Crystal; Space group; System; Functional; Remark; Result; experiment
CdHgC₄N₄Se₃S; P1, #1; -; DFT-PBEsol; doubtful; hole mass (harmonic mean over directions) 3.295 m_e; -
zinc-blende manganese mononitride; -; -; HISS; without LO-TO splitting; highest zone-center phonon 561 cm⁻¹; -
TaMoVCrC2; P4mm; -1% uniaxial strain along [110]; PET-OMat-S (machine-learned potential); without LO-TO splitting; highest zone-center phonon 650 cm⁻¹; -
Ba2H3Cl; P-3m1; -; DFT-r2SCAN; doubtful; hole mass (harmonic mean over directions) 0.435 m_e; -
YPd4CuGa2; P4/mmm; -; PET-OMAD-S (machine-learned potential); -; lowest optical phonon at the zone centre (negative if imaginary) 61.70 cm⁻¹; -
CdZn2Te3; Cc; -1.5% biaxial strain in the (001) plane; SevenNet-l3i5+D3(BJ) (machine-learned potential); -; volume 29.7 Å³ per atom; -
InGa₂AlSb₂As₂; Cm, #8; uniaxial strain ε = -3% along [001]; mBEEF; -; volume 26.9 Å³ per atom; -
AlInGa4P2As4; C222; -; MS2; doubtful: it includes the strain energy of another functional's geometry; formation energy -0.37 eV per atom; -
Zr4S7Te; R3m; -; DFT-r2SCAN; -; lowest optical phonon at the zone centre (negative if imaginary) 57.16 cm⁻¹; -
LiCuInAlTe₄; I4̄, #82; -; optB88-vdW; -; volume 30.8 Å³ per atom; -
Pd₂AlGa; P4/mmm, #123; -; DFT (LDA); -; formation energy -0.75 eV per atom; -
magnesium hafnate (MgHfO₃); Cmcm, #63; -; r²SCAN+D3(BJ); -; formation energy -3.31 eV per atom; -
Ti₄RhAu₇; C2/m, #12; -; DFT-r2SCAN; -; magnetic moment 0.41 μB per atom; -
InAlPAs; R3m, #160; +0.5% isotropic strain within the (0001) plane; MS2; -; volume 24.4 Å³ per atom; -
YMn₂GeSi; I4mm, #107; -; SevenNet-0 (machine-learned potential); without LO-TO splitting; highest zone-center phonon 339 cm⁻¹; -
Rb2MgI2Cl2; I4/mmm; -; AK13; -; hole mass (harmonic mean over directions) 1.421 m_e; -
KNa₂P; Fm3̄m, #225; -; DFT-PBEsol; without LO-TO splitting; highest zone-center phonon 168 cm⁻¹; -
InGa₅As₆; P3m1, #156; same cell size and shape as InGa₅P₆; DFT-r2SCAN; -; calculated band gap 0.86 eV; -
NbSiBi; P4/nmm, #129; -; DFT-HSE06; without LO-TO splitting; highest zone-center phonon 377 cm⁻¹; -
Sn3As2SeS5; P1; -0.5% biaxial strain in the (010) plane; PET-OMAD-S (machine-learned potential); -; "energy relative to the unstrained cell 0.146 meV/atom; mean in-plane stress, positive in tension -0.196 GPa"; -
RbZnAs; P6₃/mmc, #194; -; r²SCANh; -; calculated band gap 1.20 eV; -
orthorhombic lanthanum scandate; Pnma, #62; -; DFT-HSE06; -; calculated smallest direct gap 5.872 eV; band gap = 6.0 eV (onset of optical conductivity)
SrPd₂Al₃; P6/mmm, #191; same cell size and shape as SrCu₂Al₃; r²SCAN+rVV10; -; density of states within about 0.2 eV of the Fermi level 0.555 states/eV per atom; -
MgCd₂Zn₃Te₆; P3m1, #156; -; mBEEF; -; hole mass (harmonic mean over directions) 0.332 m_e; -
PtGe; Imm2; -; rev-vdW-DF2; -; volume 19.6 Å³ per atom; PtGe (Pnma): volume = 16.08 Å³/atom (diffraction)
Li₂Cu; I4/mmm, #139; same cell size and shape as Ag₂Cu; SevenNet-l3i5 (machine-learned potential); -; lowest optical phonon at the zone centre (negative if imaginary) 242.9 cm⁻¹; -
Mg₂Hf₂Ti; I4/mmm, #139; -; mBEEF; -; formation energy 0.01 eV per atom; -
YTeI; P4/nmm; -; DFT-PBEsol; doubtful; "mean electronic relative permittivity 11.45; long-wavelength refractive index (mean over directions) 3.384"; -
La4Sc4SeS; C2/m; -; rev-vdW-DF2; doubtful: it includes the strain energy of another functional's geometry; formation energy -0.56 eV per atom; -
B1 scandium monosulfide; -; -; DFT-r2SCAN; -; bulk modulus 107 GPa; -
A15 V3Sb; Pm-3n; -; MS1; -; formation energy -0.31 eV per atom; -
BeLi₂Cl₄; I4̄2m, #121; -; DFT-PBEsol; without LO-TO splitting; highest zone-center phonon 554 cm⁻¹; -